Calculated properties

ordered CdS0.4Se0.6 (Imm2, orthorhombic); TPSSh; theoretical band-gap energy 1.5 eV
Bi2O4Sr (C2/m, monoclinic), (100)-plane biaxial strain: +1.5%; HSE06+D3(BJ); theoretical band-gap energy 3.7 eV
AlB2P3 (P3m1, trigonal), +0.75% strain applied along the [0001] axis; DFT-HSE06; theoretical band-gap energy 0.7 eV
Au2Ga2MgY (P-3m1, trigonal); DFT-HSE06; theoretical band-gap energy 0.0 eV
N (C222_1, orthorhombic), at a pressure of 3 GPa; DD-RSH-CAM; theoretical band-gap energy 13.7 eV; vs measured: N2 (Pa-3): optical gap 8.5 eV (film, 6 K, VUV absorption)
MgN2Sn (I-42d, tetragonal), -2% strain applied along the [100] axis; GLLB-SC; theoretical band-gap energy 2.4 eV; vs measured: unstrained MgN2Sn (alloy, Fm-3m): band gap 2.3 eV
CdInPS (R3m, rhombohedral), -2.4% strain applied along the [0001] axis; DFT-PBEsol; theoretical band-gap energy 0.7 eV
orthorhombic NiGe (Pnma), -0.8% biaxial strain in the (010) plane; DFT-r2SCAN; theoretical band-gap energy 0.0 eV
CrTe2 (Pa-3, cubic); HISS; theoretical band-gap energy 0.0 eV
2H delafossite CuGaO2; DFT-HSE06; theoretical band-gap energy 2.4 eV; vs measured: CuGaO2 (delafossite): optical gap 3.6 eV (direct absorption edge)
RuTiV2 (F-43m, cubic), at a pressure of 9 GPa; LAK; theoretical band-gap energy 0.0 eV
Al2As2InP (Imm2, orthorhombic), at a pressure of 1 GPa; TPSSh; theoretical band-gap energy 2.1 eV